AgBiOTe in #129 by hybrid DFT (HSE06) → calculated minimum vertical gap between the valence and conduction bands 0.96 eV, volumetric mass density 9.07 g/cc, decomposition energy ΔE_d (compound minus competing phases) 23 meV/atom
BaLaMgRuO₆ in #146 by hybrid DFT (HSE06) → calculated minimum vertical gap between the valence and conduction bands 2.54 eV
rhombohedral Bi₂Te₃ by hybrid DFT (HSE06) → calculated minimum vertical gap between the valence and conduction bands 1.16 eV, calculated E_g^SOC 0.09 eV, volumetric mass density 7.31 g/cc, decomposition energy ΔE_d (compound minus competing phases) -59 meV/atom; vs lab value: smallest direct gap 0.18 eV, band gap 0.13 eV (trigonal), density 7.74 g/cm³ (tellurobismuthite)
Cs₂GeTe₄ in #62 by DFT (r2SCAN) → calculated minimum vertical gap between the valence and conduction bands 0.75 eV
ferroelectric LiTaO3 in R3c by hybrid DFT (HSE06) → calculated minimum vertical gap between the valence and conduction bands 5.41 eV, calculated E_g^SOC 5.26 eV; vs lab value: smallest direct gap 4.9 eV (298 K), band gap 4.5 eV (UV absorption edge)
Cu₂Al₂Se₃S in #5 by hybrid DFT (HSE06) → calculated minimum vertical gap between the valence and conduction bands 2.46 eV, calculated E_g^SOC 2.44 eV, volumetric mass density 4.43 g/cc, decomposition energy ΔE_d (compound minus competing phases) 5 meV/atom
Cu₂CdGeTe₂S₂ in #5 by B3LYP → calculated minimum vertical gap between the valence and conduction bands 1.17 eV, calculated E_g^SOC 1.07 eV, volumetric mass density 5.13 g/cc, decomposition energy ΔE_d (compound minus competing phases) 32 meV/atom
BaBi₂Nb₂O₉ in #139 by HSEsol → calculated minimum vertical gap between the valence and conduction bands 3.23 eV, calculated E_g^SOC 2.84 eV, volumetric mass density 7.93 g/cc, decomposition energy ΔE_d (compound minus competing phases) 20 meV/atom; vs lab value: band gap 3.2 eV (powder, UV-visible absorption)
GaTe in P63/mmc by hybrid DFT (HSE06) → calculated minimum vertical gap between the valence and conduction bands 1.80 eV, volumetric mass density 4.93 g/cc; vs lab value: GaTe (P63/mmc): smallest direct gap 1.45 eV (film, optical transmission); GaTe (monoclinic, C2/m): density 5.44 g/cm³
Zn₂TeSe in #122 by hybrid DFT (HSE06) → calculated minimum vertical gap between the valence and conduction bands 2.13 eV, calculated E_g^SOC 1.93 eV, volumetric mass density 5.40 g/cc, decomposition energy ΔE_d (compound minus competing phases) 15 meV/atom; vs lab value: ZnSe0.5Te0.5 (alloy, F-43m): band gap 2.3 eV
BaMnSe₂ in #62 by hybrid DFT (HSE06) → calculated minimum vertical gap between the valence and conduction bands 2.65 eV
TlCuHfSe₃ in #63 by hybrid DFT (HSE06) → calculated minimum vertical gap between the valence and conduction bands 1.27 eV, calculated E_g^SOC 1.18 eV
Cu₂InGaS₄ in #121 by hybrid DFT (HSE06) → calculated minimum vertical gap between the valence and conduction bands 1.43 eV
Ca4GeO6 in R-3c by DFT (r2SCAN) → calculated minimum vertical gap between the valence and conduction bands 4.44 eV
MgTi₂O₄ in #9 by r²SCAN+U → calculated minimum vertical gap between the valence and conduction bands 1.18 eV
Ca2BiF in P21/c by hybrid DFT (HSE06) → calculated minimum vertical gap between the valence and conduction bands 1.47 eV, volumetric mass density 4.82 g/cc, decomposition energy ΔE_d (compound minus competing phases) 24 meV/atom